Calculations on rock-salt BaSe in Fm-3m ([110] axis strained uniaxially by -0.5%) with vdW-DF-C09 yield a volume of 35.3 Å³ per atom. When unstrained BaSe (Fm-3m) is measured, the volume is 35.94 Å³/atom (diffraction).